DFT results

zinc-blende Si₀.₅Ge₀.₅ by r²SCAN -> modulus of rigidity (Hill average) 63.88 GPa, Hill-averaged Young's modulus 153.0 GPa, elastic stiffness c11 148.9 GPa, elastic stiffness c12 52.04 GPa, elastic stiffness c44 76.91 GPa
ordered Cd₀.₅Zn₀.₅Se₀.₅Te₀.₅ (R3m, #160), cadmium-site copper (CuCd), 1 in 7 by revPBE (remark: doubtful: it includes the strain energy of another functional's geometry) -> substitution energy E_sub 1.78 eV
InGa₂Sb₂Bi(11-20) slab (P3m1, #156), 4.5 Å film by GGA-PBE -> E_vac − E_VBM 4.47 eV
ordered CuIn₀.₅Al₀.₅O₂ (P-3m1, #164) by GGA-PBE -> calculated largest E_g near the Fermi energy 0.601 eV, calculated HOMO-LUMO gap 0.601 eV
Ta₂W₂Mo (Fmm2, #42) by GGA-PBEsol -> volume 16.3 Å³/atom
InGaAlP₃ (P3m1, #156) by r²SCAN -> calculated direct gap E_g,dir 1.569 eV
Mg₂TiGeO₆ (R3, #146) by rigid-ion Morse (force field) -> modulus of rigidity (Hill average) 84.60 GPa, Hill-averaged Young's modulus 218.7 GPa, ω_max(Γ) of the simulation cell 830.8 cm⁻¹, energy relative to the composition-weighted average of MgTiO₃ and MgGeO₃ in their R-3 forms 3.220 meV/atom, Poisson's ratio (Hill) 0.292, polycrystalline P-wave velocity 8.190 km/s
La5YO9 (R3), P substituting for O (site 2 of 5), 1 in 18 by GGA-PBEsol (remark: doubtful: it includes the strain energy of another functional's geometry) -> substitution energy E_sub 8.13 eV
hcp copper(0001) slab, 6.2 Å film by PBE+D3 (remark: doubtful) -> electronic DOS in a window of about ±0.2 eV centered on the Fermi energy 0.290 states/eV per atom
ordered Mg₀.₂₅Cd₀.₅Zn₀.₂₅O (R3m, #160), neutral vacancy on the cadmium sublattice (VCd) (site 2 of 2), 32-atom cell by GGA-PBEsol -> mean outward NN displacement Δr around the defect 0.075 Å, greatest distance moved by any host atom 0.227 Å
ordered In₀.₅Ga₀.₅P₀.₅Sb₀.₅ (R3m, #160), neutral vacancy on the gallium sublattice (VGa), under -0.75% of biaxial strain in the (0001) plane (on the ordered crystal's own axes), 28-atom cell by PBE+D3(BJ) -> calculated HOMO-LUMO gap 0.000 eV
oP10-iron tetraboride(010) slab, 10.5 Å film by DFT-LDA (remark: doubtful) -> E_surf 4.04 J/m2
2H-tin(IV) sulfide (P-3m1, #164) by GGA-PBE -> calculated VBM–CBM gap 1.14 eV [expt.: band gap 2.2 eV (2H, indirect)]
MoW₂O₉ (P-3m1, #164) by GGA-PBEsol -> volume 13.7 Å³/atom
rock-salt barium sulphide(110) slab (Fm-3m, #225), 13.7 Å film by r²SCAN -> EA 1.77 eV [expt.: BaS (cubic, Fm-3m): electron affinity 0.84 eV (800 K)]
C (R-3m), sheet, 4 layers by DFT-LDA -> WF 4.57 eV [expt.: C (graphene, P63/mmc): work function 4.34 eV (monolayer, film)]